DFT results

When chalcopyrite InCuS2 is calculated with PET-OMAD-S (machine-learned potential), the formation energy is -0.51 eV atom⁻¹. Experimentally, InCuS2 (I-42d) has a formation enthalpy of -222 kJ/mol, or -0.574 eV per atom (give or take 0.034, from 902 to 1,110 K, by Knudsen-cell mass spectrometry).
When SnGeSeTe in No. 166 (R-3m order with 25% unlike pairs) is calculated with SOGGA, the electronic DOS in a window of about ±0.4 eV centered on the Fermi energy is 0.102 states/eV per atom.
When InRh2Pu2 in No. 127 (+1.6% uniaxial strain along [100]) is calculated with HSE, the magnetic moment is 2.03 μB/atom.
When ZnCd2Mg2O5 in No. 8 is calculated with MACE-MPA-0 (machine-learned potential), the Hill shear modulus is 32.15 GPa, the E_Hill is 87.07 GPa, the Voigt-Reuss-Hill Poisson ratio ν_VRH is 0.354, the polycrystalline longitudinal sound velocity is 5.343 km/s, the transverse acoustic velocity vT in polycrystalline form is 2.540 km/s and the Debye temperature from elastic constants is 353.3 K.
We ran r²SCAN on HfRuGe in Ima2 and found that its formation energy is -0.82 eV atom⁻¹.
When Cu3NiRuCo2 in No. 38 is calculated with MACE-MPA-0 (machine-learned potential), the formation energy is 0.13 eV atom⁻¹.
We ran LDA on Ru4TiGe3 in No. 139 and found that its electronic DOS in a window of about ±0.2 eV centered on the Fermi energy is 0.145 states/eV per atom.
When C18H10Cl2O2S2 in P-1 (-0.75% uniaxial strain along [100]) is calculated with r2SCAN+D3(BJ) (remark: doubtful), the electron band mass is 5.91 m_e.
We ran LDA on Pt2Sn2TaS10 in No. 12 (on the lattice of TaSn2Pt2Se10) and found that its electronic DOS in a window of about ±0.4 eV centered on the Fermi energy is 0.270 states/eV per atom.
We ran evGW@r2SCAN on AlInO3 in No. 161 (-0.5% biaxial strain in the (0001) plane) and found that its calculated E_gap is 5.00 eV.
When CrCs3O8 in No. 121 is calculated with r²SCAN, the V/N is 18.2 Å³ per atom.
We ran rev-vdW-DF2 on Hg3Pt3Sc2Zr in No. 38 and found that its electronic DOS in a window of about ±0.2 eV centered on the Fermi energy is 0.751 states/eV per atom.